Simulation summary

We ran rev-vdW-DF2 on tetragonal HfO2 ((001) biaxial strain, ε = +4.5%) and found that its volume is 11.7 Å³ per atom. When unstrained HfO2 (P21/c) is measured, the volume is 11.53 Å³/atom (diffraction).

When In4Ag6AuNi [#8] ((010) biaxial strain, ε_∥ = +2%, ε_⊥ = 0) is calculated with PBEsol, the density of states within about 0.4 eV of the Fermi level is 0.364 states/eV per atom, the energy relative to the unstrained cell is 8.969 meV/atom and the mean in-plane stress, positive in tension is 3.829 GPa.

We ran SevenNet-l3i5 (machine-learned potential) on ZrAl2SrO6 [#123] and found that its bulk modulus is 188 GPa.

When AlGaO3 [#155] ((10-10) biaxial strain, ε = -2.4%) is calculated with PBE, the lattice constant c is 13.05 Å, the density is 5.258 g/cm³, the mean distance to the nearest neighbour is 1.882 Å, the shortest distance from Ga to its first shell of neighbours is 1.902 Å, the longest distance from Ga to its first shell of neighbours is 2.136 Å and the strain normal to the (10-10) plane is 1.828 %.

We ran PBE on SiGe [R3m] (-0.5% biaxial strain in the (0001) plane) and found that its energy relative to the unstrained cell is 0.647 meV/atom and its mean in-plane stress, positive in tension is -0.920 GPa.

We ran LDA on AlInSb2 [#156] (ε_[11-20] = +2%, uniaxial) and found that its electron effective mass is 0.09 electron masses.

When Zr2Hf3N5 [#12] ((001) biaxial strain, ε_∥ = +4.5%, ε_⊥ = 0) is calculated with SevenNet-l3i5 (machine-learned potential), the energy relative to the unstrained cell is 81.53 meV/atom and the mean in-plane stress, positive in tension is 21.57 GPa.

When GaScO3 [#194] ((11-20) biaxial strain, ε = +1.2%) is calculated with PBEsol, the energy relative to the unstrained cell is 2.882 meV/atom and the mean in-plane stress, positive in tension is 3.503 GPa.

We ran PBEsol on WZrC2 [#187] (ε_[1-100] = +2.4%, uniaxial) and found that its volume is 11.7 Å³ per atom.

When Pb2SbVO6 [#38] (ε_[010] = +2%, uniaxial) is calculated with PBE+U (remark: doubtful: the cells may be in different spin or electronic states, so their differences needn't come from the stated change), the density of states within about 0.2 eV of the Fermi level is 0.188 states/eV per atom, the spin polarisation near the Fermi level is 75.46 % and the largest spin moment on one atom is 1.610 μB.

We ran PBEsol on Al2CdSe2Te2 [#5] (remark: without LO-TO splitting) and found that its highest zone-center phonon is 354 cm⁻¹.

We ran PET-MAD-S 1.6 (machine-learned potential) on Al6GaAs5Sb2 [#160] and found that its volume is 24.7 Å³ per atom.

When Ga4AgAu [#31] is calculated with PBEsol, the density of states within about 0.4 eV of the Fermi level is 0.323 states/eV per atom.

When Cd6S3Se2Te [P31m] is calculated with PBE, the lowest optical phonon at the zone centre (negative if imaginary) is 37.28 cm⁻¹.

When hcp Mg [#194] (under 4 GPa) is calculated with RPBE+D3, the volume is 21.1 Å³ per atom. Experiment gives Mg (P63/mmc) at ambient pressure a volume of 23.79 Å³/atom (diffraction).

When SnPtS4 [C2/m] (+1.5% biaxial strain in the (001) plane) is calculated with HSE06@PBE, the calculated band gap is 1.27 eV.